Calculated properties

## Bi5As11O23 [P1]
G0W0@r²SCAN (with r²SCAN's spin-orbit coupling added) results
theoretical least direct gap by G0W0 with spin-orbit coupling: 3.42 eV
theoretical excess of the least direct gap over the band gap by G0W0 with spin-orbit coupling: 0.05 eV

## BaBiSbTe [R3m]
r²SCAN+rVV10 results
bulk modulus: 41 GPa

## Ba2MnTiO6 [R3m]
r2SCAN meta-GGA results
largest atomic moment: 2.46 μB
magnetisation: 0.00 T
lead of parallel spins over the best other order: -33 meV per magnetic atom

## strontium titanium trioxide [C2/m]
r²SCANh results
theoretical least direct gap: 3.52 eV
density: 4.33 g/cm³
energy above competing phases: 125 meV/atom
experiment: SrTiO3 (Pm-3m): density 5.1 g/cm³; SrTiO3 (cubic perovskite, Pm-3m): smallest direct gap 3.77 eV (single crystal, 300 K, spectroscopic ellipsometry)